DFT results

- CIn2Pt10S (Pmmm, #47): optB88-vdW density of states within about 0.4 eV of the Fermi energy 0.396 states/eV per atom
- CNTi2 (Pmm2, #25): GGA-PBE density of states within about 0.2 eV of the Fermi energy 0.756 states/eV per atom, mean Fermi speed 2.273 10⁵ m/s
- In2AsSb (P4mm), started as Pmm2: SevenNet-l3i5 (machine-learned potential) cell volume per atom 27.4 Å³ per atom
- HfN3TiZr (P3m1, #156), +0.5% uniaxial strain along [0001]: GGA-PBE mean ε_trans -0.151 %
- Al8LuMn4 (I4/mmm, #139), +2.4% shear strain between [110] and [001]: GGA-PBEsol average nearest-neighbor distance ⟨d_NN⟩ 2.537 Å, d_min(Lu–first shell) 2.949 Å, first-shell Lu bond distance (max.) 3.326 Å
- Al4GaSb5 (Imm2, #44), +1.5% biaxial strain in the (100) plane, other dimensions held: PET-MAD-S 1.6 (machine-learned potential) strain energy E_s 4.935 meV per atom, average in-plane stress (σ_xx + σ_yy)/2 (tensile > 0) 1.735 GPa
- Al4N3P (P-43m, #215): PET-MAD-S 1.6 (machine-learned potential) compression modulus 169 GPa
- NbO4Sb (Cmmm, #65): GGA-PBE calculated E_g^dir 0.387 eV; vs expt.: NbO4Sb (Pna21): band gap 3.1 eV (powder, diffuse reflectance)